Formula, Space group, System, Functional, V/N [Å³/atom], experimental value
PbSnTe2, R-3m, -, MS1, 32.8, -
MgO3Zn2, P3m1, +3% equibiaxial strain in (0001), PET-OMAD-S+D3(BJ) (machine-learned potential), 12.0, -
ZrTi4Mn, P-1, -, r²SCAN, 16.8, -
Al2Se4Te, I4/m, -, r²SCAN, 26.9, -
HgMgS2, P3m1, -, LDA+SOC, 23.1, -
NiSe, P42/mmc, -, TM, 18.1, NiSe (P63/mmc): volume = 15.51 Å³/atom (diffraction)
monoclinic As2Se3, P21/c, -2% uniaxial strain along [001], r2SCAN+D3(BJ), 26.1, unstrained As2Se3 (P21/c): volume = 25.62 Å³/atom (diffraction)
Ca2MgNSb, P4/mmm, -, GGA-PBEsol, 20.2, -
Sr2P2O7, C2/m, -, r²SCAN, 14.7, Sr2P2O7 (Pna21): volume = 14.42 Å³/atom (diffraction)
CsKO6Ta2, Fm-3m, -, r²SCAN, 13.4, -
chalcopyrite BCuS2, -, +2.25% equibiaxial strain in (100), GGA-PBEsol, 14.1, -
Ti2LiSb3, P-4m2, -, PET-OMAD-S (machine-learned potential), 19.6, -
BBaO3PSr2, P63mc, -, GGA-PBEsol, 19.5, -
Cr3MoTi2, R-3m, -, GGA-PBEsol, 13.9, -
AuLi2Si, F-43m, -, r2SCAN+SOC, 13.7, -
foordite Nb2O6Sn, -, -3% equibiaxial strain in (001), r²SCAN, 12.6, unstrained Nb2O6Sn (C2/c): volume = 12.87 Å³/atom (diffraction)
CuGeY2, Amm2, -, GGA-PBEsol, 21.8, -
AsCa3GaO3, P63/mmc, -, LDA, 19.3, -
AuInNiPd, Pmmm, -, OFR2, 15.3, -
CdMgS4Zn2, Cm, +2.4% equibiaxial strain in (001), r2SCAN+SOC, 22.1, -
SSe5TiZr2, Cm, under 2 GPa pressure, HSE06+D3(BJ), 21.4, -
YCuGa2Al4, P4/mmm, -, r²SCAN, 17.7, -
fcc Cu, -, under uniaxial strain of -1% in the [001] direction, GFN1-xTB (tight binding), 14.0, unstrained Cu (Fm-3m): volume = 11.81 Å³/atom (diffraction)
Ag2Br6GeSn, R3, -, r²SCAN, 32.4, -